Simulation summary

Re2MoO9 (P4/mmm, tetragonal), (110) in-plane biaxial strain of +4.5% by LDA -> mean atomic volume 14.0 Å3/atom
AlNbCSi (R3m, rhombohedral) by optB88-vdW -> mean atomic volume 13.6 Å3/atom
ordered InP0.8Sb0.2 (R3m, rhombohedral), (11-20) in-plane biaxial strain of +2% by GGA-PBEsol -> mean atomic volume 27.8 Å3/atom
CoCuSi4 (R-3m, rhombohedral), (0001) in-plane biaxial strain of +3% by BLYP -> mean atomic volume 15.2 Å3/atom
silicon(IV) oxide (SiO2) (I4/mmm, tetragonal) by PET-OMAD-S (machine-learned potential) -> mean atomic volume 17.7 Å3/atom [lab value: SiO2 (P3221): volume = 12.55 Å³/atom (diffraction)]
Ca2TiSiO6 (P4/mmm, tetragonal) by MACE-MPA-0 (machine-learned potential) -> mean atomic volume 10.5 Å3/atom [lab value: Ca2TiSiO6 (Fm-3m): volume = 10.17 Å³/atom (diffraction)]
Y2TaNbO8 (C2), -1% biaxial strain in the (001) plane by SevenNet-l3i5 (machine-learned potential) -> mean atomic volume 12.6 Å3/atom
ordered Zr0.5Ti0.5Si (Pmn2_1, orthorhombic), -1.5% [100] uniaxial strain by GGA-PBE -> mean atomic volume 16.3 Å3/atom
ZrNb2Mo3Co7 (R3m, rhombohedral) by SevenNet-l3i5 (machine-learned potential) -> mean atomic volume 13.4 Å3/atom
Ti3Nb3Al2C4 (P-3m1, trigonal) by rev-vdW-DF2 -> mean atomic volume 13.1 Å3/atom
TiVO4 (Pnc2), -2.4% biaxial strain in the (100) plane by MACE-MPA-0 (machine-learned potential) -> mean atomic volume 10.2 Å3/atom
Sc2AlN3 (P-3m1, trigonal), +1% [1-100] uniaxial strain by GGA-PBEsol -> mean atomic volume 10.3 Å3/atom
Pb3Ti2SnO9 (P4/mmm, tetragonal) by r²SCAN -> mean atomic volume 12.7 Å3/atom
TiTaC2 (R-3m, rhombohedral), +1% [0001] uniaxial strain by PET-OMat-S (machine-learned potential) -> mean atomic volume 10.8 Å3/atom
V3PdCu3Mg (P4mm), -2.4% biaxial strain in the (001) plane by GGA-PBEsol -> mean atomic volume 13.0 Å3/atom
NaLiCr2O4 (P2) by PBE+U -> mean atomic volume 10.1 Å3/atom